Calculations on La4AuGaN (Cmcm) with r2SCAN meta-GGA yield a worst-axis resistivity scaling figure of merit ρ0 × λ of 107 ×10⁻¹⁶ Ω m².
Calculations on InCr(BO3)2 (R-3, no. 148) with HSE06 hybrid DFT yield a calculated energy gap of 5.0 eV.
With r2SCAN meta-GGA, we obtain for CaYZn (I4mm, no. 107) a DOS(EF) of 0.84 per eV per atom.
Calculations on chromium thiophosphate (P-1, no. 2) with r2SCAN+rVV10 yield a B/G of 1.66, a longitudinal acoustic velocity of 3.71 km s⁻¹, a transverse wave speed cT of 2.15 km s⁻¹, a mean sound speed of 2.38 km s⁻¹, a characteristic Debye temperature Θ of 254 K and a κ_min of 0.57 W m⁻¹ K⁻¹.
Calculations on ScPdSi (Pnma, no. 62) with r2SCAN meta-GGA yield a mean imaginary part of the interband dielectric function from 800 to 2500 nm of 25.
Calculations on CoU2F10·8H2O (P2_1/c, no. 14) with r2SCAN+U+rVV10 yield an on-site magnetic moment m_Co of 2.65 μB.
Calculations on holmium niobate (C2/c, no. 15) with r2SCAN meta-GGA yield a bulk elastic modulus of 159 GPa. In experiments on it, the bulk modulus is 185 GPa (fergusonite, monoclinic, 300 K, high-pressure powder XRD).
With r2SCAN+rVV10, we obtain for LiInPu2Cl8 (P2/m, no. 10) a magnitude of the Pu spin magnetic moment with spin-orbit coupling of 4.52 μB.
Calculations on Ca6Au5As (Immm) with r2SCAN meta-GGA yield a worst-axis resistivity scaling figure of merit ρ0 × λ of 32.7 ×10⁻¹⁶ Ω m².
Calculations on La6IrPt2N (P2_1/c, no. 14) with r2SCAN meta-GGA yield a lanthanum 5d density of states at the Fermi energy per eV per lanthanum atom of 0.96, a lanthanum 4f density of states at the Fermi energy per eV per lanthanum atom of 0.091, an iridium 5d density of states at the Fermi energy per eV per iridium atom of 0.17, a platinum 5d density of states at the Fermi energy per eV per platinum atom of 0.14 and a nitrogen 2p density of states at the Fermi energy per eV per nitrogen atom of 0.10.
Calculations on Ni3Rh2Pt4 (C2/m, no. 12) with r2SCAN meta-GGA yield an EFG Vzz (Rh) of 0.98 ×10²¹ V/m² and a Rh quadrupolar asymmetry parameter ηQ of 0.37.
With r2SCAN meta-GGA, we obtain for PtAu2Sn8 (C2/m) a n(Sn 5p) per atom summed over filled states of 2.5 and a Sn 5p-band center vs. EF (occupied states) of -3.11 eV.